Calculated properties

zavaritskite (bismuth oxide fluoride) in P4/nmm, no. 129 was studied in r2SCAN meta-GGA, where its mean atomic volume equals 15.2 A^3/atom. Measurements on BiOF (P4/nmm) find a volume of 14.57 Å³/atom (diffraction).

CuGaTe2 in P-4m2 was studied in r2SCAN+rVV10, where its formation energy equals -0.31 eV atom⁻¹. In experiments on CuGaTe2 (I-42d), the formation enthalpy is -168.2 kJ/mol.

orthorhombic KH2AsO2 in Imm2, no. 44 was studied in HSE06 hybrid DFT, where its calculated band gap E_g equals 5.06 eV.

tetragonal N2H8MnCl6 in I4/m, no. 87 was studied in r2SCAN meta-GGA, where its μ_0M (r2SCAN) equals 0.00 T.